Simulation summary

platinum tin phosphide Pt7SnP2 [I4/mmm] by r2SCAN → volume 16 Å³ per atom
MoWTe3Se [P-6m2] by r2SCAN+rVV10 → volume 24 Å³ per atom
rubidium copper zinc fluoride Rb2CuZn3F12 [P2_1/m] by r2SCAN → volume 14 Å³ per atom
PaCsH2Br8 [P-1] by r2SCAN+rVV10 → volume 31 Å³ per atom
Bi2Ca6PS [P2_1/c] by r2SCAN+rVV10 → volume 30 Å³ per atom
barium copper iron fluoride Ba7CuFe6F34 [C2/m] by r2SCAN+U → volume 15 Å³ per atom [observed: volume 14.93 Å³/atom (diffraction)]
La-Ni-Pd-Sn compound La2NiPd3Sn4 [P-4m2] by r2SCAN → volume 22 Å³ per atom
thallium strontium lanthanum sulfide TlSr2LaS4 [P2/m] by r2SCAN+rVV10 → volume 28 Å³ per atom
potassium niobium oxide KNb3O8 [Pmmn] by r2SCAN → volume 16 Å³ per atom [observed: KNb3O8 (Cmcm): volume 14.91 Å³/atom (diffraction)]
cesium palladium tungsten selenide Cs2PdWSe4 [Fddd] by r2SCAN+rVV10 → volume 32 Å³ per atom
Sc-Mg-Sn compound ScMg2Sn3 [Cmmm] by r2SCAN → volume 23 Å³ per atom
iron nickel boride FeNiB [Ima2] by r2SCAN → volume 9 Å³ per atom
cesium sodium cadmium arsenide Cs2NaCdAs2 [Ibam] by r2SCAN+rVV10 → volume 33 Å³ per atom
CrMnSi2 [P21] by r2SCAN → volume 12 Å³ per atom
C15H14O5 [P2_1] by r2SCAN+rVV10 → volume 10 Å³ per atom
Fe3VSe4 [P-4] by r2SCAN → volume 22 Å³ per atom
Na4Pm3ErS8 [R-3m] by r2SCAN → volume 24 Å³ per atom
potassium gold sulfide K4Au6S5 [P-62c] by r2SCAN+rVV10 → volume 26 Å³ per atom [observed: volume 26.39 Å³/atom (diffraction)]
strontium lead manganese chloride SrPb2MnCl8 [P2/m] by r2SCAN+U+rVV10 → volume 29 Å³ per atom
yttrium cobalt sulfide Y6CoS4 [Cmcm] by r2SCAN → volume 23 Å³ per atom
Ni2Pt8Ge [C2/m] by r2SCAN → volume 15 Å³ per atom
cesium rubidium sodium chloride CsRbNa2Cl4 [P2/m] by r2SCAN+rVV10 → volume 29 Å³ per atom
WFe3 [P4/mmm] by r2SCAN → volume 13 Å³ per atom
mullite-type Mn2PrO5 by r2SCAN+U → volume 12 Å³ per atom [observed: volume 11.60 Å³/atom (diffraction)]